DFT results

* TaTiRu2 (space group P4/mmm): r2SCAN meta-GGA mean atomic volume 15 Å³/atom
* CaTa2O6 (space group P-31m): DFT (PBEsol) conduction-band effective mass 1.32 mₑ
* wurtzite AlP (space group P63mc): DFT (PBEsol) mean atomic volume 20 Å³/atom
* K2NaScF6 (space group Fm-3m), on the lattice of K2NaAlF6: HSE06 hybrid DFT calculated direct gap Eg,dir 9.884 eV
* LiBaAs (lithium barium arsenide) (space group P63/mmc, hexagonal): DFT-LDA elastic-constant Debye temperature TD 285.2 K
* ZnSe (zinc selenide): DFT (PBEsol) conduction-band effective mass 0.09 mₑ; vs experiment: electron mass 0.16 m_e (zone-centre band edge, estimated for 0 K)
* zinc-blende ZnS, under uniaxial strain of +2% in the [110] direction: Stillinger-Weber (force field) mean atomic volume 20 Å³/atom; vs experiment: unstrained ZnS (F-43m): volume 20.51 Å³/atom (diffraction)
* Sc3PbS4 (scandium lead sulfide) (space group Pm-3m, cubic): DFT (PBEsol) transverse sound velocity vt of the polycrystalline aggregate 3.075 km s⁻¹, elastic-constant Debye temperature TD 379.6 K
* NaSbN2 (space group R-3m, rhombohedral): DFT (PBE) mean atomic volume 13 Å³/atom
* wurtzite ZnTe (space group P63mc, hexagonal), at a pressure of 3 GPa: DFT-LDA calculated direct gap Eg,dir 1.588 eV; vs experiment: ZnTe (P63mc): band gap 2.3 eV (nanostructure, micro-photoluminescence of single nanowires at room temperature)
* ScInN2 (scandium indium nitride) (space group P-4m2, tetragonal): PBEsol on HSE06 bands + SOC hole drift mobility μp (⊥ c, T = 300 K) 40.66 cm²/Vs, hole mobility parallel to c at T = 300 K 49.86 cm²/Vs, mean in-plane hole mobility at 300 K (plane of strain) 40.66 cm²/Vs, p-type carrier mobility at 300 K, perpendicular to the plane of applied strain 49.86 cm²/Vs
* intermetallic CuAl3 (space group P4/mmm, tetragonal): SevenNet-l3i5 (machine-learned potential) mean atomic volume 15 Å³/atom